First-principles data

formula & space group & case & method & remark & result & measured \\
\hline
In4GaAl2P7 & R3m & at 2 GPa & SCAN & - & hole effective mass (harmonic mean over directions) 0.274 m0 & - \\
CrN & I4/mmm & -1.6% uniaxial strain along [110] & SevenNet-l3i5 (machine-learned potential) & - & volume per atom 9.0 A^3/atom & unstrained CrN (Fm-3m): volume 8.92 Å³/atom (diffraction) \\
BaCo₂As₂ & I4/mmm & +3% biaxial strain in the (001) plane & DFT (PBEsol) & - & net spin moment 0.18 μB per atom & - \\
PdPb₂ & I4/mcm & at 1 GPa & r2SCAN meta-GGA & - & volume per atom 23.2 A^3/atom & PdPb2 (I4/mcm) at ambient pressure: volume 22.95 Å³/atom (diffraction) \\
ordered Ti₀.₅Hf₀.₅Si & Pmmm & - & DFT (PBEsol) & - & ΔE_f -0.56 eV/atom & - \\
Au2Cu2In3Sn & Pmm2 & +1% biaxial strain in the (001) plane & SevenNet-0 (machine-learned potential) & - & volume per atom 20.3 A^3/atom & - \\
ZrTe₂ & - & free-standing 2D crystal, +0.5% uniaxial strain along a shortest lattice vector & DFT (PBE) & - & average nearest-neighbor distance ⟨d_NN⟩ 2.910 Å; thickness between the outermost atoms 3.598 Å; smallest first-neighbour distance of tellurium 2.910 Å; longest Te bond length in the first coordination shell 2.913 Å; in-plane strain perpendicular to the loading direction -0.075 % & - \\
cubic BAs & F-43m & - & PET-OMat-S (machine-learned potential) & - & volume per atom 14.0 A^3/atom & volume 13.63 Å³/atom (diffraction) \\
In6Sn & C2/m & +1.5% biaxial strain in the (001) plane & DFT (PBEsol) & - & mean in-plane stress (negative in compression) 0.702 GPa & - \\
PbSi₅N₈ & I4̄ & - & HSE06@PBE & - & theoretical E_g (direct) 3.788 eV & - \\
ScAlBN₃ & Cmcm & on the lattice of GaAlBN3 & rev-vdW-DF2 & doubtful & hole effective mass (harmonic mean over directions) 0.980 m0 & - \\
BaPbSn₂O₆ & P4/mmm & at 10 GPa & HSE06@PBE & - & theoretical energy band gap 3.52 eV & - \\
HfZr3Se8 & P-4m2 & - & HSE06@PBE & - & theoretical E_g (direct) 1.275 eV & - \\
ordered CdSe₀.₅Te₀.₅ & R3m & - & PBE+D3(BJ) & - & volume per atom 31.2 A^3/atom & - \\
SnC₃O₈ & C2 & - & MACE-MPA-0 (machine-learned potential) & - & arithmetic mean of the Voigt and Reuss shear moduli 53.23 GPa; aggregate Young's modulus Y (VRH) 130.6 GPa; ν_VRH 0.227; longitudinal sound speed in the polycrystalline material 6.173 km/s; transverse acoustic velocity v_T in polycrystalline form 3.669 km/s; Θ_D (elastic) 563.4 K & - \\
Nb4BCTe2 & P-3m1 & - & DFT (PBE) & - & density of states within about 0.2 eV of the Fermi energy 0.491 states/eV per atom & - \\
LuFeBC & P4mm & - & MACE-MPA-0 (machine-learned potential) & without LO-TO splitting & highest phonon wavenumber at q = 0 (without LO–TO splitting) 1053 cm^-1 & - \\
Ba₂TiSnO₆ & P4/mmm & +2% uniaxial strain along [001] & r2SCAN+rVV10 & doubtful & hole effective mass (harmonic mean over directions) 1.161 m0 & - \\
BN & P6̄m2 & - & GLLB-SC & doubtful & hole effective mass (harmonic mean over directions) 1.662 m0 & - \\
B1 YN & - & - & DFT (PBEsol) & doubtful: the gap is so narrow that the bands may be crossed or inverted & theoretical E_g (direct) 0.488 eV & smallest direct gap 1.45 eV (powder, optical absorption edge) \\
BiSbSeTe₂ & - & free-standing 2D crystal, +1% biaxial strain in its plane & rSCAN & - & hole effective mass (harmonic mean over directions) 0.559 m0 & - \\
ZrSiC₂ & R3m & +1.5% biaxial strain in the (0001) plane & DFT (PBE) & without LO-TO splitting & highest phonon wavenumber at q = 0 (without LO–TO splitting) 741 cm^-1 & - \\
Ga₂AlAsSb₂ & P3m1 & - & DFT (PBEsol) & - & volume per atom 26.6 A^3/atom & - \\
KPtS₆I & P312 & - & DFT (PBEsol) & - & crystal density 3.800 g/cm^3; average nearest-neighbor distance ⟨d_NN⟩ 2.456 Å; lattice parameter a 6.144 Å; c-axis lattice parameter 7.399 Å; average distance from the Pt site to its 6 nearest neighbors 2.346 Å & - \\
LaNbO₄ & P4̄m2 & - & r2SCAN+D3(BJ)-ATM & - & hole effective mass (harmonic mean over directions) 5.777 m0 & - \\
PtLi₃Sn₄ & P2/m & - & DFT (PBEsol) & - & crystal density 6.725 g/cm^3; average nearest-neighbor distance ⟨d_NN⟩ 2.678 Å; lattice parameter a 5.312 Å; lattice constant b 4.424 Å; c-axis lattice parameter 7.264 Å; cell angle beta (conventional cell) 92.24 deg & - \\
AlGaB4N6 & Pm & -3% biaxial strain in the (001) plane, other dimensions held & DFT (PBEsol) & - & energy difference ΔE with respect to the unstrained lattice 31.80 meV/atom; mean in-plane stress (negative in compression) -23.78 GPa & - \\
Zr₂TiSiO₈ & Cmmm & - & MACE-MPA-0 (machine-learned potential) & - & arithmetic mean of the Voigt and Reuss shear moduli 97.99 GPa; aggregate Young's modulus Y (VRH) 254.0 GPa & - \\
ScGaTa₂O₈ & Imm2 & - & DFT (PBE) & - & ΔE_f -2.78 eV/atom & - \\
WTe₂ & R3m & - & rev-vdW-DF2 & - & second-order elastic constant C33 40.77 GPa; second-order elastic constant C44 16.94 GPa & - \\
NdS & Fm3̄m & -2.4% uniaxial strain along [001] & PBEsol+U & - & density of states within about 0.2 eV of the Fermi energy 0.499 states/eV per atom; average Fermi velocity 7.231 10⁵ m/s; spin polarization ratio near the Fermi energy 22.10 %; largest on-site spin moment 2.935 μ_B; energy difference ΔE with respect to the unstrained lattice 10.31 meV/atom; uniaxial stress (tension positive) -6.319 GPa & - \\
ordered Sn₀.₂Si₀.₈C & P3m1 & +1.5% biaxial strain in the (11-20) plane & GW (G0W0 from PBE) & - & theoretical energy band gap 1.16 eV & - \\